Compound, Symmetry, Case, Method, Remark, Result, measured
Mn8Cr, "I4/mmm, no. 139", constrained to the CrNi8 lattice, r2SCAN, "doubtful: a missing or small moment may come from starting with too little spin, or none", density of states N(E) averaged over approximately EF ± 0.2 eV 1.246 states/eV per atom, -
RhPt3Pd2, P4/mmm, -, MACE-MPA-0 (machine-learned potential), -, enthalpy of formation -0.03 eV/atom, -
Al7As4Sb3, R3, +0.8% uniaxial strain along [0001], PBEsol, -, average electron effective mass 0.32 mₑ, -
stannite CdCu2GeSe4, "I-42m, no. 121", +1.2% strain applied along the [110] axis, r2SCAN, -, lattice parameter along the a axis 5.812 Å; c-axis length 10.99 Å; mass density 5.615 g/cm3; mean nearest-neighbour (NN) spacing 2.442 Å; minimum first-shell distance around Cu 2.412 Å; longest Cu bond length in the first coordination shell 2.418 Å, "unstrained CdCu2GeSe4 (stannite, I-42m): density 5.707 g/cm³ (300 K, X-ray); unstrained CdCu2GeSe4 (tetragonal stannite, I-42m): a = 5.748, c = 11.053 Å (diffraction)"
C32H16B2Co2O8, "P-1, no. 2", -, rVV10, -, volume 11.5 Å^3/atom, "volume 11.81 Å³/atom (93 K, diffraction)"
Fe2CuInS4, "I-42m, no. 121", (001) in-plane biaxial strain of +1.5%, PBEsol, -, calculated VBM–CBM gap 0.00 eV, -
PbCuDy, "P4_222, no. 93", -, PET-OMat-S (machine-learned potential), -, enthalpy of formation -0.05 eV/atom, -
Al3Cu2Pt, "P-3m1, no. 164", -, r2SCAN, -, enthalpy of formation -0.54 eV/atom, -
Co2Fe5Mn, "Pmmm, no. 47", constrained to the MnFe5Pd2 lattice, r2SCAN, -, mean nearest-neighbour (NN) spacing 2.551 Å; ⟨d⟩ from the Co site to its 14 NNs 2.753 Å, -
TiVPtS6, Cm, -3% biaxial strain in the (010) plane, r²SCAN+D3(BJ), -, lattice parameter along the a axis 12.46 Å; b 3.430 Å; c-axis length 7.791 Å; mass density 5.068 g/cm3; mean nearest-neighbour (NN) spacing 2.331 Å; minimum first-shell distance around Ti 2.330 Å, -
C14H24N2NiO15P4, C2/c, -1% biaxial strain in the (001) plane, rVV10, -, volume 9.3 Å^3/atom, "unstrained C14H24N2NiO15P4 (C2/c): volume 9.56 Å³/atom (293 K, diffraction)"
Pd3Pt2Si4, "P3m1, no. 156", at 10 GPa, HISS, -, density of states N(E) averaged over approximately EF ± 0.2 eV 0.224 states/eV per atom, -
AlNb8, "C2/m, no. 12", -, r2SCAN, -, volume 17.8 Å^3/atom, -
Ti3Se, "Cmcm, no. 63", -, MACE-MPA-0 (machine-learned potential), -, bulk modulus K 139 GPa, -
Ga5Mn2Hf, "I4/mmm, no. 139", spins antiparallel between neighbouring (100) planes, r2SCAN, -, net magnetization 0.00 μB per atom, -
Al2Co5Zr, "R-3m, no. 166", -, r²SCAN+rVV10, doubtful: it includes the strain energy of another functional's geometry, enthalpy of formation -0.21 eV/atom, -
ZrSHCl, "R3m, no. 160", -, rVV10, -, softest optical mode frequency at q = 0 (negative if unstable) 176.2 cm^-1, -
Zn4N, Pm-3m, -, r²SCAN+SOC, -, density of states N(E) averaged over approximately EF ± 0.2 eV 0.296 states/eV per atom, -
Pb, Pm-3n, -, MACE-MPA-0 (machine-learned potential), -, volume 32.5 Å^3/atom, Pb (Fm-3m): volume 30.33 Å³/atom (diffraction)
PdZr2Si2, "Immm, no. 71", at 3 GPa, r2SCAN, -, volume 16.7 Å^3/atom, -
GaYCl6, "R-3, no. 148", -, PBEsol, -, average electron effective mass 0.99 mₑ, -
Co8InSiAl6, "Fmmm, no. 69", spins antiparallel between neighbouring (010) planes, PBEsol, -, density of states N(E) averaged over approximately EF ± 0.4 eV 0.600 states/eV per atom; highest spin magnetic moment among all atomic sites 0.014 Bohr magnetons; energy relative to the ferromagnetically initialized state 1.47 meV per Co atom, -
monoclinic AlNbO4, C2/m, -0.75% uniaxial strain along [010], PBEsol, -, calculated smallest direct gap 3.869 eV, -
MgC2, "P4_2/mnm, no. 136", (100) in-plane biaxial strain of +3%, HSE06, -, volume 13.0 Å^3/atom, -
C10H8N2S2, "P2_1/c, no. 14", at 4 GPa, rVV10, -, volume 9.0 Å^3/atom, "C10H8N2S2 (P21/c) at ambient pressure: volume 10.94 Å³/atom (153 K, diffraction)"
CrSnInCl6, "P3, no. 143", -, rVV10, without LO-TO splitting, highest Γ-point phonon frequency 307 cm^-1, -
AlCdBr5, "Immm, no. 71", -, PET-MAD-S 1.6 (machine-learned potential), without LO-TO splitting, highest Γ-point phonon frequency 306 cm^-1, -
Pb3Y4Si5, "C2, no. 5", -, HSE06, -, enthalpy of formation -0.33 eV/atom, -
W4SeTe7, Pm, "+2.4% uniaxial strain along [100], other dimensions held", HSE06@PBE, -, calculated VBM–CBM gap 1.06 eV, -
MgB2O4, "I4/m, no. 87", -, PBEsol, -, volume 9.5 Å^3/atom, -
BiSnCa2O6, "R3, no. 146", -, MACE-MPA-0 (machine-learned potential), -, volume 14.4 Å^3/atom, -
D0a Ni3Nb, -, -3% strain applied along the [100] axis, PBEsol, -, volume 11.8 Å^3/atom, unstrained Ni3Nb (Pmmn): volume 12.32 Å³/atom (diffraction)